compound	symmetry	case	method	remark	result	experiment
NiAl	P4/nmm	-	PET-OMat-S (machine-learned potential)	-	volume 12.6 Å³/atom	NiAl (Pm-3m): volume 11.96 Å³/atom (diffraction)
ordered Ga0.5Al0.5P	R3m	-	GFN1-xTB (tight binding)	-	lowest optical phonon at the zone centre (negative if imaginary) 66.33 cm⁻¹	-
ordered Mg0.5Zn0.5O	Cm	Cm site ordering, fraction of unlike pairs = 50%	DFT-HSE06	doubtful: it includes the strain energy of another functional's geometry	energy relative to the Cm order with 56% unlike pairs 0.448 meV/atom	-
Hf5SnN8	R-3m	-	HSE06@PBE	-	computed band gap 2.59 eV	-
ordered Si0.3Ge0.7	R3m	-	PET-OMAD-S (machine-learned potential)	-	elastic constant C44 38.29 GPa; Poisson's ratio (Hill average) 0.247; Vickers hardness (empirical estimate) 6.518 GPa; longitudinal speed of sound in a polycrystal 5.335 km/s; transverse speed of sound in a polycrystal 3.093 km/s; elastic Debye temperature 365.8 K	-
GaIn2P3	I-4m2	-	rVV10	-	computed band gap 0.74 eV	-
V3Hf2N5	R-3m	biaxially strained by -0.8% in the (0001) plane	LAK	-	computed band gap 0.00 eV	-
AlWN2	P-3m1	-	DFT-PBEsol	-	formation energy -0.75 eV/atom	-
NiPtFe2	Pmmm	biaxially strained by +3% in the (001) plane	DFT-PBEsol	-	longest distance from Pt to its first shell of neighbours 2.694 Å; strain normal to the (001) plane -1.620 %	-
HfW2Si6	C2/m	-	DFT (LDA)	doubtful: it includes the strain energy of another functional's geometry	formation energy -0.43 eV/atom	-
MoV3Ti4N4	Pmm2	biaxially strained by +3% in the (010) plane	PET-MAD-S 1.6 (machine-learned potential)	-	volume 12.3 Å³/atom	-
ZnMg5O6	P31m	at 20 GPa	DFT-PBEsol	-	lattice constant a 5.808 Å; lattice constant c 4.065 Å; density 3.956 g/cm³; mean distance to the nearest neighbour 1.932 Å; shortest distance from Zn to its first shell of neighbours 1.958 Å; longest distance from Zn to its first shell of neighbours 2.032 Å	-
Al2In2S3Se	Pm	biaxially strained by -0.75% in the (010) plane	DFT-PBEsol	-	hole mass (harmonic mean over directions) 0.490 m_e; energy relative to the unstrained cell 0.851 meV/atom; mean in-plane stress, positive in tension -0.792 GPa	-
B2 CoTi	Pm-3m	-	DFT-PBE	-	lattice constant a 2.981 Å; density 6.696 g/cm³; mean distance to the nearest neighbour 2.582 Å	a = 2.988 Å (cubic)
Si3H	P-3m1	biaxially strained by -1% in the (0001) plane	rev-vdW-DF2	-	volume 17.8 Å³/atom	-
zircon-type scandium(III) phosphate	I41/amd	-	DFT-PBE	-	computed smallest direct gap 4.942 eV	-
Fe3Mn2	Fmmm	biaxially strained by -1.2% in the (001) plane	MEAM (force field)	-	volume 11.8 Å³/atom	-
PtNi4Zn5	C2/m	+3% uniaxial strain along [100]	DFT-PBEsol	-	longest distance from Ni to its first shell of neighbours 2.709 Å; mean transverse strain -1.075 %	-
GeZnSSe	Amm2	-	rev-vdW-DF2	-	density 5.104 g/cm³; mean distance to the nearest neighbour 2.569 Å; lattice constant a 3.551 Å; lattice constant b 3.533 Å; lattice constant c 12.92 Å; mean distance from the Ge site to its 6 nearest neighbours 2.784 Å	-
ZrAl4MgN6	Cm	-	PET-OMAD-S (machine-learned potential)	-	bulk modulus 170 GPa	-
Ag3AsSe3	R3c	biaxially strained by +0.5% in the (0001) plane	DFT-PBEsol	-	volume 22.3 Å³/atom	unstrained Ag3AsSe3 (R3c): volume 23.06 Å³/atom (diffraction)
Sb2STe2	-	sheet, +1.5% in-plane biaxial strain	PBE+D2	doubtful	ionization potential 5.84 eV	-
RhRu5	Pmm2	-	DFT-PBEsol	-	density of states within about 0.4 eV of the Fermi level 0.913 states/eV per atom	-
WMoO6	C2/m	-	RPBE	doubtful: it includes the strain energy of another functional's geometry	energy relative to the Cmm2 (form 1) structure 81.88 meV/atom	-
Al3AgNa2O6	C2/m	C2/m site ordering, fraction of unlike pairs = 67%	MACE-MPA-0 (machine-learned potential)	-	volume 10.3 Å³/atom	-
hafnium(IV) oxide (HfO2)	Pca21	biaxially strained by +0.75% in the (001) plane	CHGNet 0.3.0 (machine-learned potential)	-	energy relative to the unstrained cell 1.232 meV/atom; mean in-plane stress, positive in tension 2.206 GPa	-
Sn3S5Se	P3m1	+1% uniaxial strain along [11-20]	PBE+D3(BJ)	-	hole mass (harmonic mean over directions) 0.549 m_e; energy relative to the unstrained cell 0.738 meV/atom; uniaxial stress, positive in tension 1.047 GPa	-
BiSe3	P4/mmm	-	PBE+D4	-	volume 25.6 Å³/atom	-
Li2TaNbO6	R-3	-3% biaxial strain in the (0001) plane	DFT-PBEsol	-	volume 10.2 Å³/atom	-
ordered Ta0.5Nb0.5N	P-6	-	DFT-PBEsol	-	volume 11.2 Å³/atom	-
ordered Ge2.5Si0.5N4	R-3m	(0001) in-plane biaxial strain of -2.4%, no out-of-plane cell relaxation	PET-OMat-S (machine-learned potential)	-	energy relative to the unstrained cell 22.95 meV/atom; mean in-plane stress, positive in tension -16.48 GPa	-
tetragonal zirconium(IV) oxide	-	+1% uniaxial strain parallel to [110]	DFT-PBE	-	mean transverse strain -0.198 %	-